First-principles data

GeSi5N8 (I-4), neutral Si vacancy (site 1 of 2), 28-atom cell, from the pure elements by LDA -> formation enthalpy 11.1 eV
zinc-blende aluminum phosphide, (110) surface, 7.8 Å slab by MS2 -> E$_{vac}$ − E$_{VBM}$ 6.1 eV
dibarium nitride (R$\bar{3}$m, No. 166), (11$\bar{2}$0) surface, 7.9 Å slab by AM05 (remark: doubtful: it includes the strain energy of another functional's geometry) -> E$_{surf}$ 0.5 J/m²
InGaPAs (Cm) by PET-OMat-S+D3(BJ) (machine-learned potential) -> V/N 24 A^3/atom
AlTi$_3$C (Pm$\bar{3}$m, No. 221), point defect V$_{Al}^{×}$, supercell size: 35 atoms, reference: pure elements by LDA (remark: doubtful: it includes the strain energy of another functional's geometry) -> formation enthalpy 4.1 eV
Ta$_2$YLaO$_8$ (P2, No. 3) by PBEsol -> unit cell dimension a 5.198 Å, unit-cell parameter b 5.553 Å, c 5.378 Å
magnesium germanium nitride (P3m1, No. 156), (11$\bar{2}$0) surface, 9.6 Å slab by PBEsol -> E$_{surf}$ 1.2 J/m²
Ti5Ge3 (P63/mcm), neutral H interstitial, 32-atom cell, Ti-rich by PBEsol (remark: doubtful: it includes the strain energy of another functional's geometry) -> formation enthalpy -0.7 eV
MoTe2 (P21/m), sheet, 2 layers by r2SCAN+D3(BJ) -> electron work function 4.7 eV [experimental value: MoTe2 (1T' (monoclinic), P21/m): work function 4.5 eV (film, UPS)]
Ga$_5$N$_2$PAs$_2$ (Cm, No. 8) by PW91 -> calculated band-gap energy 0.0 eV
ordered WSe$_{1.5}$S$_{0.5}$ (Cm, No. 8), freestanding sheet, 1-layer by PBE+D3(BJ) -> cleavage energy 0.6 J/m²
Al$_6$Ga$_2$SiN$_7$ (Pm, No. 6), well-separated dopants by PBE (remark: doubtful: the moment doesn't fit the electron count, so bands are partly filled on this k-mesh) -> net spin magnetic moment per cell 0.740 μB, largest atomic spin magnetic moment 0.073 μB
4H-silicon carbide, (10$\bar{1}$0) surface, H-capped slab of thickness 5.3 Å by PBE0@PBE -> calculated minimum vertical band gap 4.888 eV [experimental value: bulk SiC (cubic, F-43m): smallest direct gap 6.0 eV (300 K)]
SnC (P63mc), neutral Sn-on-C antisite (site 1 of 3), 36-atom cell, Sn-rich by MACE-MPA-0 (machine-learned potential) -> formation enthalpy 3.3 eV
ZnP2, (001) film, about 14 Å thick by PBE0@PBE -> E$_{vac}$ − E$_{VBM}$ 5.9 eV
CoCuAl (F-43m), (110) surface, 5.8 Å film by PBEsol -> net spin moment 0.2 Bohr magnetons per atom